## Be2 Ni1 (I4/mmm, tetragonal)
r²SCAN results
mean atomic volume: 8.5 Å3/atom

## Au2 Ba4 Bi1 Sb1 (P4/mmm, tetragonal)
r²SCAN+rVV10 results
mean atomic volume: 35.0 Å3/atom

## Hf1 N4 Zr2 (C2/m, monoclinic)
r²SCAN results
mean atomic volume: 13.4 Å3/atom

## Co2TiIn (P63/mmc)
r²SCAN results
mean atomic volume: 14.9 Å3/atom

## Mn3OsIr8B4 (R3m)
r²SCAN results
mean atomic volume: 12.4 Å3/atom

## MgCdSe2 (I-42d)
HSE06 results
mean atomic volume: 27.6 Å3/atom

## kröhnkite-type Na₂Mn(SO₄)₂·2H₂O
r²SCAN+U results
mean atomic volume: 10.4 Å3/atom
expt.: volume 10.52 Å³/atom (diffraction)

## CuPt3CrS5 (C2/m)
r²SCAN+rVV10 results
mean atomic volume: 17.8 Å3/atom

## Bi (I41/amd)
r²SCAN+rVV10 results
mean atomic volume: 33.0 Å3/atom
expt.: Bi (R-3m): volume 35.39 Å³/atom (diffraction)

## Be1 Ga2 O4 (Fd3̄m, cubic)
r²SCAN results
mean atomic volume: 9.0 Å3/atom

## CrNiSi (Pnma)
PBEsol results
mean atomic volume: 11.6 Å3/atom

## K2 Ni1 P1 (Cmcm, orthorhombic)
r²SCAN results
mean atomic volume: 25.5 Å3/atom

## Al2 Cs3 H9 (P6₃/mmc, hexagonal)
r²SCANh results
mean atomic volume: 17.9 Å3/atom

## Bi2 Ni1 Se5 Sr1 (P2₁/m, monoclinic)
r²SCAN results
mean atomic volume: 28.3 Å3/atom

## K2 Po4 Rb2 Zr1 (P4̄2c, tetragonal)
r²SCAN results
mean atomic volume: 47.5 Å3/atom

## Au1 C6 Co2 Ti6 (Cmme, orthorhombic)
r²SCAN results
mean atomic volume: 10.9 Å3/atom

## TiWS4 (Cm), no spin
r²SCAN+rVV10 results
mean atomic volume: 18.8 Å3/atom

## As3 Nb1 O3 (P1̄, triclinic), no spin
r²SCAN+rVV10 results
mean atomic volume: 16.9 Å3/atom

## Bi1 F1 Sn2 (P6̄2c, hexagonal)
r²SCAN+rVV10 results
mean atomic volume: 29.5 Å3/atom

## Al1 S6 V3 (P1̄, triclinic)
r²SCAN results
mean atomic volume: 17.7 Å3/atom

## Y3NiBS7 (P63)
r²SCAN results
mean atomic volume: 19.1 Å3/atom

## La2 Pd1 S5 (P2₁, monoclinic)
r²SCAN+rVV10 results
mean atomic volume: 21.6 Å3/atom

## Ga1 Hg1 Mn2 (P4/mmm, tetragonal)
r²SCAN results
mean atomic volume: 16.3 Å3/atom

## Cu2 Hf1 O4 (R3̄m, rhombohedral)
r²SCAN results
mean atomic volume: 12.7 Å3/atom

## Bi2 C1 (P3̄m1, trigonal)
HSE06+D3 results
mean atomic volume: 25.5 Å3/atom

## CoSnF7 (R-3)
r²SCAN+U+rVV10 results
mean atomic volume: 12.4 Å3/atom

## Co1 Fe1 Ti4 (F4̄3m, cubic)
r²SCAN results
mean atomic volume: 14.9 Å3/atom

## Ba4CaGe (P4/nmm)
r²SCAN results
mean atomic volume: 50.6 Å3/atom

## Bi5 Sn3 Tb1 (P3m1, trigonal)
r²SCAN+rVV10 results
mean atomic volume: 34.6 Å3/atom

## Li1 Mg1 Mn1 Mo1 O4 (I4̄m2, tetragonal)
r²SCAN+U results
mean atomic volume: 10.1 Å3/atom

## C2 Mn2 Nb1 (P3̄, trigonal)
PBEsol results
mean atomic volume: 9.9 Å3/atom

## B1 Mo3 N5 (P1, triclinic)
r²SCAN results
mean atomic volume: 11.2 Å3/atom